## Cu5NiSn2 (Pmm2), +1.6% axial strain in the [010] direction
SevenNet-0 (machine-learned potential) results
volume: 14.1 Å³/atom

## zincblende HgSe (F-43m)
r2SCAN results
volume: 29.7 Å³/atom
expt.: volume = 28.15 Å³/atom (diffraction)

## ZrNiSi2 (Pmn2_1), +1.5% axial strain in the [001] direction
PET-OMat-S (machine-learned potential) results
volume: 14.6 Å³/atom

## Ti2Ni2AlSb (R3m), (0001) biaxial strain, ε = +1.6%
PET-OMat-S (machine-learned potential) results
energy relative to the unstrained cell: 5.937 meV/atom
mean in-plane stress, positive in tension: 3.598 GPa

## GeSb2Se4, two-dimensional (2D) nanosheet
PBEsol results
remark: doubtful
electron affinity: 4.77 eV

## HfWMo2N4 (P2/m), +3% shear strain between [010] and [100]
PBE results
density of states within about 0.2 eV of the Fermi level: 0.452 states/eV per atom
energy relative to the unstrained cell: 4.274 meV/atom
shear stress: 4.274 GPa

## CPb3 (Pm), -2.4% axial strain in the [100] direction
PBE results
computed band gap: 0.00 eV

## In3Li5O4 (C2/m)
PBEsol results
density: 4.623 g/cm³
mean distance to the nearest neighbour: 1.989 Å
lattice constant a: 9.247 Å
lattice constant b: 6.475 Å
lattice constant c: 5.962 Å
β of the conventional cell: 116.9 °

## YAlO3 (R-3)
AM05 results
volume: 11.3 Å³/atom
expt.: YAlO3 (P63/mmc): volume = 12.34 Å³/atom (diffraction)

## Cs2SnClI5 (I4mm)
PBE results
computed band gap: 0.43 eV

## Mg6S5Te (P3m1)
PBEsol results
elastic constant C13: 36.27 GPa
elastic constant C33: 85.79 GPa
elastic constant C44: 12.58 GPa
Poisson's ratio (Hill average): 0.363
longitudinal speed of sound in a polycrystal: 5.465 km/s
transverse speed of sound in a polycrystal: 2.535 km/s

## Ag2Se (Cmce), in the Ag2Te lattice
TPSS results
computed band gap: 0.00 eV
expt.: unstrained Ag2Se (β, orthorhombic, P212121): band gap = 0.15 eV (bulk)

## Ni (Fm-3m), +0.8% uniaxial strain along [001]
PBEsol results
volume: 10.4 Å³/atom
expt.: unstrained Ni (Fm-3m): volume = 10.94 Å³/atom (293 K, diffraction)

## AgGaTe2 (I-42d)
PBEsol results
elastic constant C33: 61.98 GPa
elastic constant C44: 24.37 GPa
Poisson's ratio (Hill average): 0.336
longitudinal speed of sound in a polycrystal: 3.489 km/s
transverse speed of sound in a polycrystal: 1.734 km/s
elastic Debye temperature: 186.8 K
expt.: longitudinal speed of sound = 2.99 km/s, Debye temperature = 212 K (chalcopyrite)

## SnSiO4 (Cmmm), (001) biaxial strain, ε = -1%
HSE06@PBE results
computed band gap: 4.22 eV

## MgCd2S3 (P6_3mc)
SevenNet-l3i5 (machine-learned potential) results
volume: 25.2 Å³/atom